Computed values

[PBEsol+U] CuAlSn2P4 (space group I-4): calculated energy band gap = 0.85 eV
[PBEsol] AlIn3P4 (space group P-43m), [110] axis strained uniaxially by +1% (remark: doubtful): mean high-frequency relative permittivity = 10.35, directionally averaged long-wavelength refractive index = 3.217
[PBEsol] Cs6AuCuO2 (space group P-6m2): unit-cell parameter a = 7.765 Å, unit cell dimension c = 7.014 Å, density = 4.942 g/cm³, ⟨dNN⟩ = 2.998 Å
[PBE] Hf3ZrO8 (space group Pmm2), biaxial ε∥ = +1.6%, (100) plane: average electron effective mass = 1.28 mₑ
[PBE] CdMn5S6 (space group C2/m) (remark: not the ground state): mean S-site bond distance (CN = 6) = 2.602 Å
[PBE] TlSbPBr (space group R3m): N(E) within ~0.2 eV of EF = 0.122 states/eV per atom
[PET-OMAD-S (machine-learned potential)] Hg3Zn5S8 (space group Pm), [010] axis strained uniaxially by +2%: mean atomic volume = 21.5 Å³/atom
[PBEsol] Si2GeO6 (space group C222), at 10 GPa (remark: doubtful): unit-cell parameter b = 8.545 Å, unit cell dimension c = 5.655 Å, longest O–neighbour distance in the first coordination sphere = 1.709 Å
[PBEsol] YInGa2O6 (space group R32): mean atomic volume = 10.9 Å³/atom
[PBEsol] β-magnesium arsenide (space group P-3m1): direction-averaged hole mass mh (harmonic mean) = 0.165 mₑ, Voigt–Reuss–Hill shear modulus = 25.90 GPa, E_Hill = 67.46 GPa, elastic stiffness constant C11 = 101.8 GPa, elastic stiffness constant C12 = 48.55 GPa
[PBEsol] molybdenum ditelluride (MoTe2), nanosheet, biaxial in-plane strain ε = +1.2%: IP = 4.99 eV
[PBEsol] NiAs-type chromium antimonide, spin polarisation off: mean atomic volume = 18.0 Å³/atom; vs experiment: CrSb (P63/mmc): volume 19.88 Å³/atom (diffraction)
[PBE] Mg2HgSeTe2 (space group I-4m2), biaxial ε∥ = +1.2%, (001) plane: mean atomic volume = 32.7 Å³/atom
[r²SCAN+rVV10] TiVPbS6, nanosheet: calculated energy band gap = 0.00 eV
[optB88-vdW] Ca2CdZnO4 (space group P4/mmm): enthalpy of formation = -2.40 eV per atom
[r²SCAN+rVV10] cubic cadmium selenide (space group F-43m), +2% (001) biaxial strain, out-of-plane dimension fixed: average electron effective mass = 0.08 mₑ; vs experiment: CdSe (F-43m): electron mass 0.119 m_e (film, doped, 10.5 nm, 4.2 K, cyclotron resonance)